DFT-PBEsol gives GeTi$_3$C$_3$Sn in Amm2, #38 a density of 4.863 g/cm^3, a ⟨d$_{NN}$⟩ of 2.096 Å, a lattice constant a of 3.381 Å, a unit-cell edge length b of 7.256 Å, a length of lattice vector c of 10.33 Å and a mean radius of the first coordination shell around the titanium site of 2.027 Å.

As measured, unstrained GeAsSe (Pnna) has a volume of 24.94 Å³/atom (diffraction). r2SCAN+D3(BJ) predicts that GeAsSe in Pnna, #52 (+0.75% strain applied along the [010] axis) has a mean atomic volume of 26 Å^3/atom.

Experiment gives BaCrF6 (R-3m) a volume of 13.83 Å³/atom (diffraction). WC predicts that BaCrF$_6$ in R$\bar{3}$m, #166 has a mean atomic volume of 14 Å^3/atom.

DFT (r2SCAN) gives Ti$_2$HfVGe$_2$ in P$\bar{4}$m2, #115 a N(E) within ~0.2 eV of E$_F$ of 0.795 states/eV per atom.

DFT-PBEsol gives V$_5$MoN$_6$ in P$\bar{6}$2m, #189 a wavenumber of the lowest-lying optical phonon at the Brillouin zone centre (negative if imaginary) of 287.4 1/cm, a phonon-limited basal-plane resistivity at 300 K of 9.808 micro-ohm cm, an e-ph resistivity at 300 K (I ∥ c) of 8.413 micro-ohm cm, an electron-phonon mass enhancement parameter λ of 0.074 and an electron mean free path at 300 K of 28.39 nm.

DFT (LDA) gives AlSb in P42/mnm (-0.5% uniaxial strain along [110]) an energy relative to the unstrained structure of 0.113 meV per atom and a σ (uniaxial, tension positive) of -0.237 GPa.

r2SCAN+D3(BJ) predicts that Li$_2$ZrI$_6$ in R$\bar{3}$, #148 (remark: without LO-TO splitting) has an ω$_{max}$(Γ) of 254 1/cm.

DFT (r2SCAN) predicts that Hf$_4$CN$_3$ in I4/mmm, #139 has a resistivity ρ at 300 K of 14 micro-ohm cm.